zinc-blende InP (space group F-43m) (-3% biaxial strain in the (001) plane) was studied in PBE, where its volume equals 25.6 Å³/atom. When unstrained InP (F-43m) is measured, the volume is 25.41 Å³/atom (diffraction).
cadmium metavanadate (space group Fm-3m, cubic) (at 20 GPa) was studied in PBE, where its volume equals 10.7 Å³/atom. Measurements on CdV2O6 (C2/m) at ambient pressure find a volume of 12.01 Å³/atom (diffraction).
Within AM05, yttrium tantalate (space group P-4m2, tetragonal) (at 6 GPa) is found to have a volume of 11.0 Å³/atom. Experimentally, YTaO4 (P2/c) at ambient pressure has a volume of 12.22 Å³/atom (diffraction).
BiTi2SbO6 (space group Cm) was studied in PBE, where its volume equals 14.0 Å³/atom.
Within LDA, Al3Zn2Ni5 (space group P4/mmm, tetragonal) (-1% biaxial strain in the (100) plane) is found to have a volume of 11.2 Å³/atom.
Within PBE, MoWLa2N6 (space group Pmm2, orthorhombic) is found to have a volume of 13.9 Å³/atom.
Within RPBE, AlGa3Sb4 (space group P3m1, trigonal) is found to have a volume of 31.5 Å³/atom.
Within PBEsol, TiPt7Si5Ge3 (space group Pm) is found to have a volume of 15.4 Å³/atom.
Within MACE-MPA-0 (machine-learned potential), SnSi3C4 (space group P-43m, cubic) (+1.6% uniaxial strain along [111]) is found to have a volume of 11.9 Å³/atom.
Within PET-MAD-S 1.6 (machine-learned potential), AlIn2GaAs2Bi2 (space group Pmm2, orthorhombic) is found to have a volume of 30.1 Å³/atom.
Within PBE+D3, CuAgLa2Si2 (space group P-6m2, hexagonal) (+1.6% uniaxial strain along [0001]) is found to have a volume of 22.4 Å³/atom.
Pd4PtCo4Fe3 (space group Pmm2, orthorhombic) was studied in PBEsol, where its volume equals 12.6 Å³/atom.
Within PBEsol, ScTaO4 (space group Pnc2) is found to have a volume of 11.5 Å³/atom.
Within r2SCAN, AlAgLi2 (space group F-43m, cubic) is found to have a volume of 15.5 Å³/atom. In the lab, it shows a volume of 16.00 Å³/atom (diffraction).
InCu2AlO4 (space group C2/m, monoclinic) was studied in MACE-MPA-0 (machine-learned potential), where its volume equals 12.3 Å³/atom.
Within PBEsol, lithium bismuthide (space group P63/mmc, hexagonal) (+0.8% uniaxial strain along [11-20]) is found to have a volume of 20.6 Å³/atom.
Within PET-MAD-S 1.6+D3(BJ) (machine-learned potential), Sr2SeSO2 (space group Cc, monoclinic) is found to have a volume of 21.2 Å³/atom.
Co8WTaTi2 (space group R3m, rhombohedral) (+1% biaxial strain in the (0001) plane) was studied in EAM (force field), where its volume equals 13.1 Å³/atom.
Within PBE, MnCdO2 (space group R-3m, rhombohedral) (+2.4% biaxial strain in the (0001) plane) is found to have a volume of 12.6 Å³/atom.
Within SevenNet-l3i5 (machine-learned potential), lead(IV) sulfide (space group I4/mcm, tetragonal) is found to have a volume of 24.3 Å³/atom.
NaCo5O3F5 (space group Cm) (+3% uniaxial strain along [010]) was studied in SevenNet-0 (machine-learned potential) (remark: not the ground state), where its volume equals 12.3 Å³/atom.
Al2InAs3 (space group P3m1, trigonal) was studied in GFN1-xTB (tight binding), where its volume equals 23.1 Å³/atom.
FeAg2O2F (space group C2/m, monoclinic) was studied in PBE+U, where its volume equals 12.9 Å³/atom.
Nb4RbO5F (space group P4/mmm, tetragonal) was studied in r2SCAN, where its volume equals 13.4 Å³/atom.
WSiC2 (space group P3m1, trigonal) was studied in PBEsol, where its volume equals 11.5 Å³/atom.
Within MACE-MPA-0 (machine-learned potential), Ta2O5 (space group Pbam) is found to have a volume of 17.4 Å³/atom. Measurements on Ta2O5 (Pmmm) find a volume of 12.73 Å³/atom (diffraction).
Within PBEsol, InGa2N3 (space group P3m1) (-2% biaxial strain in the (0001) plane) is found to have a volume of 12.3 Å³/atom.
Within PET-OMat-S (machine-learned potential), FeNi (space group C2/m, monoclinic) (+1.5% uniaxial strain along [010]) is found to have a volume of 11.3 Å³/atom. Measurements on unstrained FeNi (P4/mmm) find a volume of 11.49 Å³/atom (diffraction).
AgLuS2 (space group I41/amd, tetragonal) (+0.8% biaxial strain in the (100) plane) was studied in PET-OMat-S (machine-learned potential), where its volume equals 21.6 Å³/atom.
InTlBi2 (space group P3m1) (at 6 GPa) was studied in PBEsol, where its volume equals 34.3 Å³/atom.
AuPtTi2 (space group P4/mmm, tetragonal) was studied in RPBE, where its volume equals 16.6 Å³/atom.
PtTi3Si4 (space group Pm, monoclinic) was studied in r2SCAN, where its volume equals 14.7 Å³/atom.